Computed values

- Bi2F4Hg4O4Ta (P-1): r2SCAN+rVV10 bulk modulus K 78 GPa
- Ca4CrO12RhV2 (P-1): HSE06, on the structure from r2SCAN+U high-frequency dielectric constant 6.83
- Mo2O11P2 (Fmm2), temperature: 300: r2SCAN+U lattice thermal conductivity along the c axis at room temperature (BTE, r2SCAN+U) 1.07 W/m·K
- As2Se6Zn3 (I-43m): r2SCAN meta-GGA density ρ 4.55 g/cm³, ΔE vs. competing phases 19 meV per atom, E_coh 2.81 eV per atom
- La4BiPdSe3 (lanthanum bismuth palladium selenide) (R3m): r2SCAN+rVV10 heat of formation -1.70 eV per atom
- Sn2Te3 (tin telluride) (R-3m): r2SCAN+rVV10 cell volume per atom 31.7 Å³/atom
- magnesiochromite (Cr2MgO4), temperature: 600, mass of: Mg, mass: 200.0: Boltzmann equation in r2SCAN+U, with Mg's mass set to 200 (remark: without scattering by spins) b-axis lattice thermal conductivity κl at T = 600 K from Boltzmann transport theory in r2SCAN+U, with one element assigned a different mass 15.46 W/m·K, phonon thermal conductivity in the c direction at 600 K from the BTE with r2SCAN+U force constants and an artificial mass for one element 15.46 W/m·K
- ZrAgIn (F-43m): r2SCAN meta-GGA computed band gap 0.12 eV
- CuCrTiS4 (P4122): r2SCAN+rVV10 modulus of elasticity in shear 42 GPa, Young's modulus 111 GPa
- CaIn2SnN4 (I-42m): r2SCAN meta-GGA net magnetic moment μ 0.00 μB/atom
- willemite-II N4Si3: r2SCAN meta-GGA modulus of elasticity in shear 165 GPa, Young's modulus 412 GPa [measured: N4Si3 (phase not stated): shear modulus = 123 GPa (isotropic average), Young's modulus = 304 GPa (300 K)]
- LaGaN2 (lanthanum gallium nitride) (Pna21): HISS band gap calculated with HISS 3.80 eV, computed Eg^dir − Eg (HISS) 0.11 eV
- BiNaP2Se6 (P21): r2SCAN meta-GGA density ρ 4.86 g/cm³, ΔE vs. competing phases 15 meV per atom, E_coh 2.97 eV per atom
- beta-HfS3Sr, wavelength: 546, thickness: 2000, diameter: 80, bias: 5, gap: HSE06, bands: semilocal: HSE06, with r2SCAN's spin-orbit correction computed band gap energy Eg of the photodiode material 2.21 eV
- SSeW (P-6m2): HSE06 hybrid DFT computed minimum direct energy gap 1.18 eV [measured: SSeW (alloy, P63/mmc): optical gap = 1.77 eV (1 layer, micro-photoluminescence peak)]
- ZnWN2 (zinc tungsten nitride) (P63mc), temperature: 300: r2SCAN meta-GGA c-axis lattice thermal conductivity at room temperature from the Boltzmann transport equation with r2SCAN 11.76 W/m·K
- As2S3 (P63cm): r2SCAN+rVV10 modulus of elasticity in shear 11 GPa, Young's modulus 26 GPa [measured: As2S3 (amorphous): shear modulus = 6 GPa, Young's modulus = 15.9 GPa (298 K)]
- RbK2InAs2 (rubidium potassium indium arsenide) (Ibam), temperature: 300: DFT (PBEsol) κ_lat,c (300 K, BTE, PBEsol) 0.53 W/m·K
- BaSi2 (barium silicide) (P6/mmm): r2SCAN meta-GGA net magnetic moment μ 0.00 μB/atom
- Li2TiO3 (lithium titanium oxide) (C2/c): r2SCAN+U cell volume per atom 8.6 Å³/atom
- Pr3YN4 (praseodymium yttrium nitride) (I-43m): r2SCAN meta-GGA heat of formation -1.60 eV per atom
- SrZn2Sb2 (strontium zinc antimonide) (P-3m1), (01-13) face: r2SCAN meta-GGA E_surf 0.47 J m-2
- CuIrO2 (R-3m): HSE06 hybrid DFT net magnetic moment μ 0.00 μB/atom
- ordered W0.5Mo0.5TeSe (P-6m2), carriers: holes: PBEsol, with HSE06's band energies percentage of hole resistivity due to acoustic phonon scattering (rounded to the nearest 5%) 30 %, HSE06 valence-band density-of-states mass 3.08 m₀
- LiFeF4 (lithium iron fluoride) (P21/c): r2SCAN+U, with HSE06's ε∞ highest phonon frequency at Γ with the non-analytical term correction 661 cm^-1, static birefringence 0.51
- KLuO2 (potassium lutetium oxide) (R-3m): r2SCAN meta-GGA heat of formation -3.02 eV per atom
- Ni3P (nickel phosphide) (Pnma): r2SCAN meta-GGA density ρ 7.93 g/cm³, ΔE vs. competing phases 20 meV per atom, E_coh 4.75 eV per atom, N(EF) 0.56 per eV per atom [measured: Ni3P (Fe3P type, I-4): density = 7.7 g/cm³ (298 K)]
- ZnSc7N8 (zinc scandium nitride) (Fm-3m): r2SCAN meta-GGA (remark: the magnetic order is undecided) maximum local moment m_max 0.12 μB, volume magnetization μ0M 0.05 T, abs((N_↑ − N_↓)/(N_↑ + N_↓)) at EF 56 %
- ordered Hf0.5Zr0.5O (P321): r2SCAN meta-GGA cell volume per atom 12.7 Å³/atom
- Pb2Mn2Si2O9 (Pca21): r2SCAN+U net magnetic moment μ 0.00 μB/atom
- Li2CuSi (lithium copper silicide) (F-43m): r2SCAN meta-GGA density ρ 3.58 g/cm³, E_coh 3.21 eV per atom, N(EF) 0.249 per eV per atom
- Y4MgAg3 intermetallic (Im-3m): r2SCAN+rVV10 cell volume per atom 24.3 Å³/atom